Within LAK, the rhombohedral KTlO2 (11-20) surface [R-3m] (5.2 Å thick film) is found to have an ionization potential of 4.78 eV.
Sb_{Sn} in tetragonal MgSc2Sn [P4/mmm] (1 out of 8) was studied in r2SCAN+SOC, where its density of states within about 0.4 eV of the Fermi level equals 0.926 states/eV per atom.
Within HSE06 hybrid DFT, tetragonal ScNi4As2 [P42/mnm] is found to have a density of states within about 0.4 eV of the Fermi level of 0.486 states/eV per atom.
the monoclinic ordered Sc2S0.5Te2.5 (100) surface [C2/m] (8.4 Å thick film) was studied in GGA-PBEsol, where its calculated band gap equals 0.00 eV.
Within r2SCAN+D3(BJ), LaAg2O4 [I41/a] is found to have a density of states within about 0.4 eV of the Fermi level of 0.458 states/eV per atom.
Within PET-OMAD-S (machine-learned potential), Ca4Ag2BiSbS8 [C2/m] is found to have a formation energy of -1.16 eV per atom.
the tetragonal BaZnIn3 (100) surface [I4mm] (4.7 Å thick film) was studied in HSE06 hybrid DFT (remark: doubtful: it includes the strain energy of another functional's geometry), where its surface energy equals 0.65 J/m².
4H-NbSe2 [P-6m2] was studied in r2SCAN meta-GGA, where its density of states within about 0.4 eV of the Fermi level equals 0.710 states/eV per atom.
Hf substituting for Zr (12-fold site) in Zr3Cu4Si4 [C2/m] (1 in 9) was studied in r2SCAN meta-GGA, where its lattice constant a equals 7.477 Å, its lattice constant b equals 13.05 Å, its lattice constant c equals 3.924 Å, its mean distance from the doped site to its 12 nearest neighbours equals 2.843 Å and its change in volume per atom equals -0.264 %.
the orthorhombic PtPd5Cu6 (010) surface [Cmmm] (12.6 Å thick film) was studied in r2SCAN meta-GGA, where its mean distance to the nearest neighbour equals 2.567 Å, its distance between the film's outermost nuclei equals 10.52 Å and its shortest distance between two atoms equals 2.559 Å.
Within DFT-LDA, Hf_{Ti} in monoclinic TiNi2Te3 [P21/m] (1 out of 4) (remark: doubtful: it includes the strain energy of another functional's geometry) is found to have a substitution energy of -0.12 eV.
Within r2SCAN meta-GGA, the rhombohedral CoPt2Cu2 (11-20) surface [R3m] (8.0 Å thick film) is found to have a work function of 4.75 eV.
rutile GeO2 [P42/mnm] was studied in GGA-PBEsol, where its calculated widest gap near the Fermi level equals 1.438 eV and its calculated gap between filled and empty levels equals 1.438 eV. In the lab, it shows a band gap of 4.68 eV (rutile, 10 K, optical absorption).
Within r2SCAN+rVV10, the tetragonal Co2Cu5 (101) surface [I4/mmm] (10.0 Å thick film) is found to have a calculated band gap of 0.00 eV.
V_{S}[0] in cattierite (CoS2) (supercell of 24 atoms) was studied in r2SCAN meta-GGA, where its mean outward shift of the defect site's first shell of neighbours equals 0.019 Å and its largest shift of a host atom equals 0.140 Å.
Within r2SCAN meta-GGA, the monoclinic In4AlP2Sb3 (010) surface [Cm] (4.4 Å thick film) is found to have a surface energy of 0.43 J/m².
tetragonal Ta6PdRhPt4 [I4/mmm] was studied in PET-MAD-S 1.6 (machine-learned potential), where its shear modulus (Hill average) equals 100.7 GPa, its Young's modulus (Hill average) equals 263.7 GPa, its highest zone-centre vibration of the computed cell equals 217.9 cm⁻¹, its energy of mixing from Ta3RhPt2 and Ta3PdPt2 in the P4/mmm structure equals 1.431 meV/atom and its Poisson's ratio (Hill average) equals 0.309.
the rhombohedral BaSrPtSi (11-20) surface [R3m] (8.5 Å thick film) was studied in GGA-PBEsol, where its calculated band gap equals 0.00 eV.
Within HSEsol, monoclinic Cd3S2Se [Cc] is found to have a calculated smallest direct gap of 1.801 eV.
the tetragonal MnPd3Al4 (110) surface [P4/mmm] (6.3 Å thick film) was studied in HSE06 hybrid DFT (remark: doubtful), where its work function equals 4.82 eV.
the tetragonal Ca5Au4Ge (101) surface [P4/mmm] (10.4 Å thick film) was studied in r2SCAN meta-GGA, where its mean distance to the nearest neighbour equals 3.003 Å, its distance between the film's outermost nuclei equals 9.835 Å and its shortest distance between two atoms equals 2.904 Å.
Within GGA-PBEsol, V_{La}[0] (next to 2 P, 1 Sb and 3 Te) in rhombohedral La8SbP3Te4 [R-3m] (supercell of 32 atoms) is found to have a density of states within about 0.4 eV of the Fermi level of 0.364 states/eV per atom.
monoclinic HgZn4Se2S2Te [Pm] was studied in GGA-PBEsol, where its energy of mixing from HgZn4Se4Te and HgZn4S4Te in the R3m structure equals 5.432 meV/atom.
RhCo3Pt [R3m] was studied in GGA-PBEsol, where its bulk modulus equals 247 GPa.